Computed values

BLYP run on CuSrO2 [P4/mmm], in the CaCuO2 lattice (remark: without LO-TO splitting) finished: highest-frequency Γ mode without LO–TO splitting = 523 cm⁻¹ [observed: unstrained CuSrO2 (Cmcm): highest zone-centre phonon 580 cm⁻¹ (single crystal, polarized far-infrared reflectivity fit)]
HSE12s run on AlInMn [P4_2/mmc] (remark: not the ground state; doubtful; without LO-TO splitting) finished: highest-frequency Γ mode without LO–TO splitting = 274 cm⁻¹
HSE06 run on Tl2Li2STe3 [C2] (remark: without LO-TO splitting) finished: highest-frequency Γ mode without LO–TO splitting = 364 cm⁻¹
SevenNet-0 (machine-learned potential) run on W2InScN6 [Pm], (100) in-plane biaxial strain of -3% (remark: without LO-TO splitting) finished: highest-frequency Γ mode without LO–TO splitting = 849 cm⁻¹
HSE06 run on ZnO [F-43m], -0.8% uniaxial strain along [110] (remark: without LO-TO splitting) finished: highest-frequency Γ mode without LO–TO splitting = 393 cm⁻¹ [observed: ZnO (P63mc): highest zone-centre phonon 552 cm⁻¹ (the silent B1 mode, at 10 K, by inelastic neutron scattering, on a single crystal)]
PBEsol run on C54 TiSi2, uniaxial [100] strain of +1.2% (remark: without LO-TO splitting) finished: highest-frequency Γ mode without LO–TO splitting = 437 cm⁻¹
HSE06 run on CdAg2SiSe4 [I-42m] (remark: without LO-TO splitting) finished: highest-frequency Γ mode without LO–TO splitting = 418 cm⁻¹
PET-MAD-S 1.6 (machine-learned potential) run on Sn2Ge3Se6 [C2] (remark: without LO-TO splitting) finished: highest-frequency Γ mode without LO–TO splitting = 198 cm⁻¹
EAM (force field) run on MoCo3 [I4/mmm] (remark: without LO-TO splitting) finished: highest-frequency Γ mode without LO–TO splitting = 281 cm⁻¹
PBEsol run on Ba3As2 [P-3m1] (remark: without LO-TO splitting) finished: highest-frequency Γ mode without LO–TO splitting = 134 cm⁻¹
PBEsol run on half-Heusler PtTiGe, uniaxial [001] strain of +2% (remark: without LO-TO splitting) finished: highest-frequency Γ mode without LO–TO splitting = 248 cm⁻¹
PBEsol run on CaY4 [I4/m] (remark: without LO-TO splitting) finished: highest-frequency Γ mode without LO–TO splitting = 167 cm⁻¹
CHGNet 0.3.0 (machine-learned potential) run on GaMnO3 [P6_3/mmc], in the NiGaO3 lattice (remark: without LO-TO splitting) finished: highest-frequency Γ mode without LO–TO splitting = 595 cm⁻¹
HSE06 run on Hf2WN3 [Immm] (remark: without LO-TO splitting) finished: highest-frequency Γ mode without LO–TO splitting = 563 cm⁻¹
LDA run on SrPbSe2 [P4/mmm] (remark: without LO-TO splitting) finished: highest-frequency Γ mode without LO–TO splitting = 164 cm⁻¹
PBEsol run on AlKGeO4 [I-4] (remark: without LO-TO splitting) finished: highest-frequency Γ mode without LO–TO splitting = 899 cm⁻¹
r2SCAN run on RhCoLa [Imma] (remark: not the ground state; without LO-TO splitting) finished: highest-frequency Γ mode without LO–TO splitting = 236 cm⁻¹
HSE06 run on KSeO2F [P2_1/m], uniaxial [100] strain of +0.8% (remark: without LO-TO splitting) finished: highest-frequency Γ mode without LO–TO splitting = 937 cm⁻¹
r2SCAN run on AuW [Cmme] (remark: without LO-TO splitting) finished: highest-frequency Γ mode without LO–TO splitting = 183 cm⁻¹
PET-OMat-S (machine-learned potential) run on AlGa5N2Sb4 [P3m1] (remark: without LO-TO splitting) finished: highest-frequency Γ mode without LO–TO splitting = 576 cm⁻¹
MACE-MPA-0 (machine-learned potential) run on Al2TiSr3O9 [P-3m1], (0001) in-plane biaxial strain of -1% (remark: without LO-TO splitting) finished: highest-frequency Γ mode without LO–TO splitting = 689 cm⁻¹
HSE06 run on Pt2Hf2Ca [I4/mmm] (remark: without LO-TO splitting) finished: highest-frequency Γ mode without LO–TO splitting = 188 cm⁻¹
PBEsol run on TlCsO2 [R-3m] (remark: without LO-TO splitting) finished: highest-frequency Γ mode without LO–TO splitting = 399 cm⁻¹
B3LYP run on Sr4SiGeO8 [F222], shear strain of +1.5% between the [100] and [001] directions (remark: without LO-TO splitting) finished: highest-frequency Γ mode without LO–TO splitting = 869 cm⁻¹